First-principles data

HISS run on SrNiP [P-6m2] finished: electronic density of states near the Fermi level (within about 0.2 eV) = 0.294 states/eV per atom, mean magnitude of the group velocity on the Fermi surface = 7.532 10⁵ m/s
DFT (PBEsol) run on SrPtGe3 [I4mm], under uniaxial strain of +3.6% in the [001] direction finished: lowest zone-center optical phonon frequency (negative if imaginary) = 88.90 1/cm
DFT (PBEsol) run on ilmenite-type LiNbO3 [R-3], -2% biaxial strain in the (11-20) plane finished: volume per atom = 10.7 Å³/atom [observed: unstrained LiNbO3 (R-3): volume 11.26 Å³/atom (diffraction)]
DFT (r2SCAN) run on MgHgS2 [I4_1/amd] finished: electronic density of states near the Fermi level (within about 0.2 eV) = 0.137 states/eV per atom
DFT (PBEsol) run on BaScAuTe3 [P21/m] (remark: doubtful) finished: lattice constant c = 10.04 Å
DFT (r2SCAN) run on RuPtP [F-43m] finished: crystal density = 12.57 g/cm3, average nearest-neighbour interatomic distance = 2.412 Å, unit-cell edge length a = 5.570 Å, mean distance d_avg of the 4 nearest atoms from the Pt site = 2.412 Å
PET-OMAD-S (machine-learned potential) run on LiZrPdIn [F-43m] finished: K0 = 107 GPa
DFT (r2SCAN) run on Hg2Pb2Te3Se [Fmm2] finished: volume per atom = 39.6 Å³/atom
PET-MAD-S 1.6 (machine-learned potential) run on Mg6SnS8 [Fm-3m] finished: lowest zone-center optical phonon frequency (negative if imaginary) = 111.2 1/cm
hybrid DFT (HSE06) run on SnGeSi4 [P3m1] (remark: doubtful) finished: calculated minimum direct band gap = 0.482 eV
DFT (PBEsol) run on GaAlNP [Pmc2_1] finished: volume per atom = 15.0 Å³/atom
hybrid DFT (HSE06) run on NiGa2Al6 [P-62m] finished: calculated bandgap energy = 0.00 eV
DFT (r2SCAN) run on Fe3GaAl2 [P4/mmm], (001) biaxial strain, ε = -2.4% (remark: doubtful: it relaxed to a cell whose proportions differ from the given one's by over 8%) finished: lowest zone-center optical phonon frequency (negative if imaginary) = -488.1 1/cm
DFT (r2SCAN) run on MgZn3SeS2Te [Amm2] finished: heat of formation = -0.97 eV per atom
SevenNet-l3i5 (machine-learned potential) run on NbW5 [P-3m1] finished: volume per atom = 16.4 Å³/atom
DFT (r2SCAN) run on calcium fluoride [Pnnm] finished: heat of formation = -4.17 eV per atom [observed: CaF2 (Fm-3m): formation enthalpy -1220 kJ/mol (298 K)]